| crystal | symmetry | case | method | remark | result | experiment |
|---|---|---|---|---|---|---|
| CrNbF6 | I4/mmm | +4.5% biaxial strain in the (001) plane, other dimensions held | PBE+U | - | magnetic moment 0.38 μB/atom | - |
| Al2Cu3Co2 | R3m, No. 160 | - | EAM (force field) | - | lowest ω_opt(Γ) (< 0 if imaginary) 37.53 cm⁻¹ | - |
| NiHfGe5 | P4/mmm, No. 123 | - | PBEsol | - | electronic DOS in a window of about ±0.2 eV centered on the Fermi energy 0.652 states/eV per atom | - |
| HfSnSi2O8 | Pmmm | - | PBE | without LO-TO splitting | highest Γ-point phonon frequency 882 cm⁻¹ | - |
| cubic perovskite strontium zirconate | - | at 3 GPa | PBEsol | - | lowest ω_opt(Γ) (< 0 if imaginary) -77.32 cm⁻¹ | - |
| MnSiSb2 | P3m1, No. 156 | -1.5% biaxial strain in the (0001) plane | PBE | - | magnetic moment 0.81 μB/atom | - |
| Mo | Im-3m | - | r2SCAN | - | cell volume per atom 15.7 Å^3/atom | volume 15.57 Å³/atom (diffraction) |
| In2NSb | R3m, No. 160 | -1.5% uniaxial strain along [11-20] | PBE | doubtful | average vF 5.103 10⁵ m/s | - |
| Ti2MoCN2 | P3m1 | - | LAK | doubtful: it includes the strain energy of another functional's geometry | heat of formation -1.09 eV per atom | - |
| TiGe | F-43m | - | PET-OMAD-S (machine-learned potential) | - | structural energy difference relative to the P63/mmc form 598.8 meV per atom | - |
| Bi2MnS4 | - | 2D slab | PBEsol | - | EA 4.69 eV | - |
| CrScH2 | Pmmm, No. 47 | -1% uniaxial strain along [001] | PBEsol | - | longest H bond length in the first coordination shell 1.977 Å; average lateral strain 0.317 % | - |
| CrTi5ZrN7 | I4mm | - | PBEsol | - | heat of formation -1.68 eV per atom | - |
| ordered Cd0.5Hg0.5Se | P3m1, No. 156 | +1.5% uniaxial strain along [1-100] | Stillinger-Weber (force field) | - | cell volume per atom 28.1 Å^3/atom | - |
| CdMgZn2Se4 | P-42m | - | SCAN | - | average electron effective mass 0.13 m0 | - |
| ordered Ti0.5Zr0.5Ge | P-6m2, No. 187 | - | PBEsol | - | bulk modulus B 121 GPa | - |
| B6P5N | Cm, No. 8 | +4.5% shear strain between [100] and [010] | GFN1-xTB (tight binding) | - | average electron effective mass 0.73 m0 | - |
| scheelite strontium tungstate | - | - | PET-OMAD-S (machine-learned potential) | - | cell volume per atom 14.4 Å^3/atom | - |
| gold (Au) | I4/mmm, No. 139 | - | EAM (force field) | - | polycrystalline shear modulus in the Voigt-Reuss-Hill approximation 22.15 GPa; isotropic Young's modulus in the Voigt–Reuss–Hill (VRH) scheme 63.46 GPa; C11 160.5 GPa; C12 158.8 GPa; C13 143.9 GPa; C33 193.5 GPa | Au (Fm-3m): shear modulus 27.9 GPa (polycrystal, cast block, average over directions, torsion); Au (fcc, Fm-3m): Young's modulus 78.5 GPa |
| demicheleite-(I) (BiSI) | Pnma | - | PBE0@PBE | - | calculated lowest direct bandgap 3.121 eV | smallest direct gap 1.63 eV (room-temperature photoluminescence peak) |
| LiNbO3-type manganese metastannate | - | -1% biaxial strain in the (0001) plane | rigid-ion Morse (force field) | - | strain energy Es 2.167 meV per atom; mean in-plane stress σ∥ (positive = tensile) -2.952 GPa | - |
| silicon carbide (SiC) | P3m1, No. 156 | at 0.5 GPa | rev-vdW-DF2 | - | length of lattice vector a 2.793 Å; lattice parameter c 9.781 Å; mass density 3.024 g/cm³; mean nearest-neighbour (NN) spacing 1.792 Å; shortest Si–X distance (X in the first shell) 1.766 Å; longest Si bond length in the first coordination shell 1.978 Å | SiC (α (mainly 6H), P63mc) at ambient pressure: density 3216 kg/m³, or 3.216 g/cm³ (ceramic, hot-pressed, Al-based sintering aid) |
| zinc silicon nitride (ZnSiN2) | P3m1, No. 156 | - | PBE | - | average electron effective mass 0.21 m0 | - |
| PdTeSe | C2/m | +1.5% uniaxial strain along [010] | PBE | - | length of lattice vector a 11.90 Å; b-axis lattice constant 4.012 Å; lattice parameter c 6.827 Å; mass density 7.574 g/cm³; mean nearest-neighbour (NN) spacing 2.609 Å; shortest Pd–X distance (X in the first shell) 2.569 Å | - |